Computed values

[PBEsol+SOC] Ba₂NiAs₂ (space group I4/mmm): magnetic moment = 0.22 μB/atom
[Tersoff (force field)] SiGe₄ (space group R-3m): volume = 22.1 Å³/atom
[WC] UAu₂ (space group Cmmm): density of states within about 0.4 eV of the Fermi level = 1.543 states/eV per atom, largest spin moment on one atom = 2.181 μB [experimental value: UAu2 (P6/mmm): ordered moment = 1 μB (for U, 2 K, magnetometry and neutron diffraction)]
[PET-MAD-S 1.6 (machine-learned potential)] Cu₃AuSn₆ (space group R-3m), ε_[0001] = -1%, uniaxial: energy relative to the unstrained cell = 0.493 meV/atom, uniaxial stress, positive in tension = -0.695 GPa
[HSE06] Rb₂TeCl₄Br₂ (space group I4/mmm), ε_[110] = +0.8%, uniaxial: volume = 33.6 Å³/atom
[PET-OMat-S (machine-learned potential)] germanium ditelluride (GeTe₂) (space group Pa-3), using the PbTe₂ cell parameters: bulk modulus = 12 GPa
[r2SCAN+rVV10+SOC] Pt3ZnSb2 (space group Cmcm), on the lattice of Pt3BiSb2: density of states within about 0.4 eV of the Fermi level = 0.406 states/eV per atom
[PET-OMat-S (machine-learned potential)] Pt₄HgCu₅ (space group P4/mmm): bulk modulus = 157 GPa